First-principles data

Task: estimate the PBEsol result for ScGaN2 (R-3m).
Answer: formation energy -1.10 eV atom⁻¹

Task: estimate the GW (G0W0 from PBEsol) result for zinc blende BP (F-43m, cubic) (uniaxial strain ∥ [111]: +1%).
Answer: calculated min. direct gap 4.148 eV
As measured, BP (F-43m) has a smallest direct gap of 4.25 eV (film, photo- and electroreflectance).